| Compound | Space group | System | experimental value | Method | Remark | Result |
|---|---|---|---|---|---|---|
| CoVS3 | P21/m | - | - | optPBE-vdW | - | density of states within about 0.4 eV of the Fermi level 0.589 states/eV per atom |
| Al2Cu4NbTi | P4/mmm, no. 123 | 2 + 2 superlattice | - | r²SCAN | - | density of states within about 0.4 eV of the Fermi level 0.499 states/eV per atom; spin polarisation near the Fermi level 3.85 %; largest spin moment on one atom 0.732 μB |
| AuCuNiSr | Pm, no. 6 | 1 + 1 superlattice | - | LAK | doubtful: the average over energy may be far from the value at the Fermi level itself, and can even change the other way | density of states within about 0.4 eV of the Fermi level 0.524 states/eV per atom |
| Sc2Os3Co | R-3m | - | - | HSE06 | - | density of states within about 0.4 eV of the Fermi level 0.490 states/eV per atom; spin polarisation near the Fermi level -23.84 %; largest spin moment on one atom 1.832 μB |
| PdNiCaGeSi | P4/nmm, no. 129 | 1 + 1 superlattice | - | MS-PBEl | - | density of states within about 0.4 eV of the Fermi level 0.502 states/eV per atom |
| UAuSn | P63/mmc | - | UAuSn (alloy, P63/mmc): ordered moment 1.1 μB (for U, neutron powder diffraction) | rVV10 | - | density of states within about 0.4 eV of the Fermi level 1.318 states/eV per atom; spin polarisation near the Fermi level 40.72 %; largest spin moment on one atom 2.302 μB |
| CoLaGe2Si | I4mm, no. 107 | - | - | HISS+SOC | - | density of states within about 0.4 eV of the Fermi level 0.255 states/eV per atom |
| Al4PtNi | P4/mmm, no. 123 | 1 + 1 superlattice | - | HSE06 | - | density of states within about 0.4 eV of the Fermi level 0.330 states/eV per atom |
| WMoZr2Se8 | Pm, no. 6 | 1 + 1 superlattice | - | LDA (VWN) | - | density of states within about 0.4 eV of the Fermi level 0.584 states/eV per atom |
| Pt6CoFe | Fm-3m, no. 225 | 1 + 1 superlattice | - | PBEsol | - | density of states within about 0.4 eV of the Fermi level 1.203 states/eV per atom; spin polarisation near the Fermi level -41.09 %; largest spin moment on one atom 3.129 μB; magnetocrystalline anisotropy (positive for an easy axis) 0.000 meV/atom; magnetocrystalline anisotropy per volume (positive for an easy axis) 0.000 MJ/m³; orbital moment of the most magnetic element 0.080 μB |
| Zr4TaWAu2 | P4/mmm | 1 + 1 superlattice | - | HSE06 | - | density of states within about 0.4 eV of the Fermi level 0.716 states/eV per atom |
| ZnRu2V | Fm-3m, no. 225 | - | - | MS2 | - | density of states within about 0.4 eV of the Fermi level 0.788 states/eV per atom |
| Sc3BiSbTe | P2/m | 1 + 1 superlattice | - | PBEsol | - | density of states within about 0.4 eV of the Fermi level 0.436 states/eV per atom |
| TiZrSi2 | Pmn21, no. 31 | - | - | PBEsol | - | density of states within about 0.4 eV of the Fermi level 0.367 states/eV per atom |
| ZrRh | Cmmm | - | - | BEEF-vdW | - | density of states within about 0.4 eV of the Fermi level 0.986 states/eV per atom |
| Zr4C | Pm-3m, no. 221 | - | - | BEEF-vdW | - | density of states within about 0.4 eV of the Fermi level 1.168 states/eV per atom |
| NbTi | Pmmn, no. 59 | - | - | HSE06 | - | density of states within about 0.4 eV of the Fermi level 1.252 states/eV per atom |
| Ag4FeHf | F-43m, no. 216 | - | - | PBEsol | - | density of states within about 0.4 eV of the Fermi level 1.163 states/eV per atom; spin polarisation near the Fermi level -57.42 %; highest zone-centre vibration of the computed cell 316.2 cm⁻¹; largest spin moment on one atom 2.868 μB |
| Li2Au2Ni | Pmmn | 2 + 2 superlattice | - | BEEF-vdW | doubtful: the average over energy may be far from the value at the Fermi level itself, and can even change the other way | density of states within about 0.4 eV of the Fermi level 0.618 states/eV per atom |
| Ga4ScHf | Pmma, no. 51 | 2 + 2 superlattice | - | TM | - | density of states within about 0.4 eV of the Fermi level 0.326 states/eV per atom |
| Ir2CoMo | P4/mmm, no. 123 | - | - | optPBE-vdW | - | density of states within about 0.4 eV of the Fermi level 1.053 states/eV per atom |
| B2 PtAl | Pm-3m | - | - | SCAN | - | density of states within about 0.4 eV of the Fermi level 0.316 states/eV per atom |
| HfFeIr2Co2Al2 | P-4m2 | - | - | HSEsol | - | density of states within about 0.4 eV of the Fermi level 0.145 states/eV per atom; spin polarisation near the Fermi level 99.30 %; largest spin moment on one atom 3.415 μB |
| SiGe3C | Imm2, no. 44 | - | - | r2SCAN-L | - | density of states within about 0.4 eV of the Fermi level 0.042 states/eV per atom |